With GGA-PBE, we obtain for Nb3ZrO8 in Pmm2 (remark: doubtful: it includes the strain energy of another functional's geometry) a formation enthalpy of -2.58 eV per atom.
Calculations on CsCl-type MgPd in Pm-3m (+2% uniaxial strain along [001]) with AM05 yield a mean atomic volume of 15.7 A^3/atom. Experiment gives unstrained MgPd (Pm-3m) a volume of 15.19 Å³/atom (diffraction).
Calculations on trigonal RuNi2Si6 in P-3m1, trigonal (ε_biax = +2.4% in the (0001) plane) with GGA-PBEsol yield a mean atomic volume of 14.0 A^3/atom.
Calculations on trigonal ordered InSe0.25S0.75 in P3m1, trigonal with PBEsol+D3(BJ) yield an electron band mass of 0.11 m₀.
Calculations on monoclinic Zr2TiNiSi4 in Pm, monoclinic (ε_biax = -1% in the (010) plane) with GGA-PBEsol yield an a-axis lattice constant of 5.008 Å, a cell parameter along the b axis of 3.703 Å, a unit-cell edge length c of 6.760 Å, a theoretical density of 5.405 g/cm3, an avg. NN distance rNN of 2.428 Å and a shortest Ti nearest-neighbour distance of 2.531 Å.
With DFT-LDA, we obtain for VPt3S8 in P2/m a theoretical band gap Eg of 0.00 eV.
Calculations on rhombohedral Cu3VSeS3 in R3m, rhombohedral (+2.25% equibiaxial strain in (0001), other strain components zero) with r²SCAN yield an energy difference ΔE with respect to the unstrained lattice of 5.536 meV/atom and an average in-plane stress (σxx + σyy)/2 (tensile > 0) of 2.102 GPa.
Calculations on tetragonal tungsten trioxide in P4/nmm, tetragonal (ε_biax = +1.6% in the (001) plane) with DFT-LDA yield an energy difference ΔE with respect to the unstrained lattice of 9.926 meV/atom and an average in-plane stress (σxx + σyy)/2 (tensile > 0) of 7.887 GPa.
Calculations on orthorhombic nickel monosilicide in Pnma, orthorhombic (+2.4% equibiaxial strain in (100), other strain components zero) with GGA-PBE yield an avg. NN distance rNN of 2.310 Å, a shortest Si nearest-neighbour distance of 2.310 Å and a longest center-to-vertex distance in the Si coordination polyhedron of 2.731 Å.
With GGA-PBE, we obtain for orthorhombic PdPBr in P2_12_12_1, orthorhombic (ε_biax = -1% in the (100) plane) a mean atomic volume of 21.5 A^3/atom.
With SevenNet-l3i5+D3(BJ) (machine-learned potential), we obtain for orthorhombic perovskite strontium zirconate in Pnma, orthorhombic (ε_biax = +0.75% in the (001) plane) an energy difference ΔE with respect to the unstrained lattice of 1.242 meV/atom and an average in-plane stress (σxx + σyy)/2 (tensile > 0) of 1.898 GPa.
With GGA-PBE, we obtain for BeCd2S2Se in P3m1 a bulk modulus B of 55 GPa.
Calculations on 8H-silicon carbide (ε_biax = -0.8% in the (0001) plane) with MACE-MPA-0 (machine-learned potential) yield an energy difference ΔE with respect to the unstrained lattice of 2.427 meV/atom and an average in-plane stress (σxx + σyy)/2 (tensile > 0) of -4.658 GPa.
With GGA-PBEsol, we obtain for NaCl-type yttrium monoselenide (3 GPa) a DOS near EF (about ±0.2 eV) of 0.474 states/eV per atom, an average band velocity magnitude at EF of 8.801 10⁵ m/s and a m.p. of 2684 K. In experiments on YSe (Fm-3m) at ambient pressure, the melting point is 2380 K (polycrystal, visual polythermal analysis).
With PET-OMAD-S (machine-learned potential), we obtain for orthorhombic ordered In0.8Ga0.2As in Imm2, orthorhombic a mean atomic volume of 27.1 A^3/atom.
With GGA-PBE, we obtain for Ba3Ti2SnO9 in Amm2 a formation enthalpy of -2.78 eV per atom.
With revTPSS, we obtain for hexagonal Li9Ge4 in P6_3/mmc, hexagonal (uniaxially strained by +2.4% along [0001]) a DOS near EF (about ±0.4 eV) of 0.212 states/eV per atom.
Calculations on orthorhombic TaTi2C3 in Immm, orthorhombic with SCAN yield a DOS near EF (about ±0.2 eV) of 0.250 states/eV per atom.
With r²SCAN, we obtain for orthorhombic WPt in Pmma, orthorhombic (ε_biax = -1% in the (100) plane) a mean atomic volume of 15.1 A^3/atom.
Calculations on tetragonal ordered Sr0.5Ca0.5AlO3 in P4/mmm, tetragonal (uniaxially strained by -1.5% along [001]) with MACE-MPA-0 (machine-learned potential) yield a mean atomic volume of 11.1 A^3/atom.
With GGA-PBE, we obtain for BaGa2 in P4/nmm (remark: doubtful: it includes the strain energy of another functional's geometry) a formation enthalpy of -0.46 eV per atom.
With PET-OMat-S (machine-learned potential), we obtain for orthorhombic Ga5AlAs6 in C222, orthorhombic (remark: without LO-TO splitting) a highest Γ-point phonon frequency of 345 cm⁻¹.
Calculations on hexagonal gallium phosphide with r2SCAN0 yield a theoretical minimum direct band gap of 3.036 eV. Experiment gives GaP (P63mc) a band gap of 2.19 eV (nanostructure, film, 10 K, photoluminescence excitation).
Calculations on orthorhombic In2BSb2As in Imm2, orthorhombic with GGA-PBEsol yield a formation enthalpy of 0.21 eV per atom.